Formula; Symmetry; Case; Method; Remark; Result; experiment
trigonal BMgSc; No. 164; -; r2SCAN; -; "rigidity modulus 57 GPa; modulus of elasticity 137 GPa"; -
orthorhombic Cs2MnS2; No. 72; -; r2SCAN+rVV10; -; V/N 31.9 Å^3/atom; volume 33.54 Å³/atom (diffraction)
(100)-oriented cubic ordered Ga0.25Al0.75P surface; No. 215; -; the study of adsorption in HSE06+D4 (starting from r2SCAN's structures); at this coverage; energy of adsorption of hydrogen from D4-corrected HSE06 0.59 eV; -
triclinic RbC4O4N3H2; No. 2; -; r2SCAN; -; "area-weighted mean surface energy from the Wulff construction 0.15 J m-2; area fraction of the dominant facet family in the Wulff shape 25 %; degree of flatness of the equilibrium particle shape 2.33; elongation of the Wulff shape 1.24; sphericity of the equilibrium crystal shape 0.77; formation energy of a 5 nm nanoparticle -0.655 eV atom⁻¹"; -
pyrochlore calcium pyrotantalate; -; -; HSE06 (on a learned potential's structures, which DFT didn't relax again where its forces were small, with any size correction from that potential's own relaxations, and in HSE06's lattice); -; HSE06-calculated migration energy E_m of Cu_i along the easiest route 1.973 eV; -
tetragonal Mo3Ta2; No. 139; -; r2SCAN; -; compression modulus 246 GPa; -
LiGa; Fd-3m; -; r2SCAN; -; "rigidity modulus 41 GPa; modulus of elasticity 98 GPa"; -
tetragonal Ba3In2O6; No. 139; -; a fit to the RPA's screening (on r2SCAN's bands); -; inverse screening length μ 1.34 Å⁻¹; -
Cr3Si-type Nb3Si; -; P interstitial (P(i)); r2SCAN; with the framework broken; E_b of one added P atom -0.67 eV; -
(105)-oriented tetragonal Ni2Sb2Sr surface; No. 139; non-spin-polarized; r2SCAN+rVV10; -; work function Φ 3.42 eV; -
monoclinic Au4Ba3Sb4; No. 12; -; r2SCAN+rVV10; -; magnetic moment 0.00 μB/atom; -
CoTi2S4; C2/m; (31-1) surface; r2SCAN; -; work function Φ 4.94 eV; -
(310)-oriented skutterudite cobalt triphosphide surface; -; non-spin-polarized; r2SCAN; -; surface energy per unit area 1.70 J m-2; -
CaCdSe2; P-4m2; -; r2SCAN+rVV10, without spin-orbit coupling, averaged at 300 K, over all directions; -; mean hole effective mass m_h* 3.11 m0; -
Cd2AuGaSe2S2; Cm; -; G0W0@r2SCAN (with r2SCAN's spin-orbit coupling added); -; "calculated spin-orbit-corrected G0W0 minimum direct gap 0.57 eV; calculated energy difference between the lowest direct and fundamental quasiparticle gaps (G₀W₀ including spin–orbit coupling) 0.00 eV"; -
triclinic CoGa7O28Si8; No. 1; -; r2SCAN; -; compression modulus 127 GPa; -
Cu8Au; I4/mmm; -; r2SCAN; -; "density ρ 10.70 g cm⁻³; E_hull (compound itself excluded from the hull) 10 meV atom⁻¹; cohesive energy 3.85 eV atom⁻¹; N(E_F) 0.29 per eV per atom"; -
HgCd2O3; C2/m; -; r2SCAN; -; "density ρ 8.89 g cm⁻³; cohesive energy 2.84 eV atom⁻¹"; -
(20-21)-oriented trigonal In2OSc6 surface; No. 164; -; r2SCAN; -; E_ad (intact N2, r2SCAN) -4.46 eV; -
orthorhombic indium oxide hydroxide; No. 31; gap: HSE06, wavelength: 589, thickness: 500; r2SCAN; -; calculated E_P at the smallest direct gap 1.26 eV; -
triclinic AuO33Pb27Ti2; No. 1; -; r2SCAN+rVV10; -; ΔE_f -1.37 eV atom⁻¹; -
chalcopyrite lithium indium ditelluride; -; -; HSE06; -; calculated band gap 2.32 eV; band gap 1.5 eV (tetragonal, direct)
(110)-oriented trirutile-type magnesium bismuthate surface; -; -; r2SCAN; may be polar; surface energy per unit area 1.10 J m-2; -
(110)-oriented cubic Au7Cu surface; No. 225; -; r2SCAN; -; work function Φ 5.02 eV; -
FeCo4Ga; P3m1; -; r2SCAN; -; V/N 11.4 Å^3/atom; -
tetragonal HfInIr2; No. 139; -; r2SCAN; -; magnetic moment 0.00 μB/atom; -
orthorhombic Ge2S6Si; No. 72; -; r2SCAN; -; "vertical energy gap from the conduction band edge to the next band up 0.40 eV; minimum VB1–VB2 splitting over states near the VBM 0.25 eV; hole effective mass in the lightest direction 0.92 m0; effective hole mass m_h* along the direction of largest mass 4.00 m0; magnitude of the exchange splitting of the valence band edge 0.00 eV; vertical energy spacing from the valence band edge to the next band below 0.34 eV"; -
triclinic O16OsSi7; No. 1; -; HSE06; -; calculated direct band gap 2.41 eV; -
orthorhombic PbS3; No. 41; -; r2SCAN+rVV10; -; V/N 24.5 Å^3/atom; -
trigonal Al8KMg3; No. 156; -; r2SCAN; -; magnetic moment 0.00 μB/atom; -
triclinic AuHf8O32Zr7; No. 1; -; PBE0; the magnetic order is undecided; magnetic moment 0.02 μB/atom; -
monoclinic hafnium(IV) oxide; No. 14; -; r2SCAN; -; "separation between the self-trapped electron level and the bottom of the conduction band 0.77 eV; electron self-trapping energy 0.08 eV"; -